| Crystal | Symmetry | System | Method | Remark | Result | lab value |
|---|---|---|---|---|---|---|
| ReMoO6 | P4/mbm | - | PBEsol | - | volume 13 Å^3/atom | - |
| Ba3Pb3Ta4S16 | C2/m | - | HSE06 | - | calculated bandgap 2.6 eV | - |
| Co2Cr3MnC4 | Cmcm | - | PBE | - | volume 9 Å^3/atom | - |
| vacancy-ordered double perovskite rubidium hexachloropalladate | - | - | HSE06@PBE | - | calculated bandgap 2.5 eV | - |
| Heusler TiFe2Sn | Fm-3m | - | PET-OMat-S (machine-learned potential) | - | volume 14 Å^3/atom | volume 14.01 Å³/atom (diffraction) |
| ScLa2AlO6 | R3 | - | SevenNet-l3i5 (machine-learned potential) | - | volume 14 Å^3/atom | - |
| alpha-molybdenum trichloride | C2/m | -1.2% biaxial strain parallel to (001) | rVV10 | - | volume 22 Å^3/atom | unstrained MoCl3 (C2/m): volume 22.22 Å³/atom (diffraction) |
| ordered TiSi0.5Ge0.5 | Pmmm | - | MACE-MPA-0 (machine-learned potential) | - | lowest q = 0 optical phonon frequency ν_opt (minus sign if imaginary) 59.12 cm^-1 | - |
| hafnium monosilicide | Cmmm | - | PBEsol | - | volume 17 Å^3/atom | HfSi (Pnma): volume 16.97 Å³/atom (diffraction) |
| CsKPtF6 | F-43m | +1% uniaxial strain along [111] | PW91 | - | calculated lowest direct bandgap 2.760 eV | - |
| ordered GaSb0.75As0.25 | P-43m | - | SevenNet-l3i5 (machine-learned potential) | - | formation energy -0.2 eV/atom | - |
| tantalum mononitride | I41md | -1% biaxial strain parallel to (110) | PBEsol0 | doubtful: the step to a band edge, which was taken from another method's bands, may not hold here | calculated lowest direct bandgap 2.077 eV | - |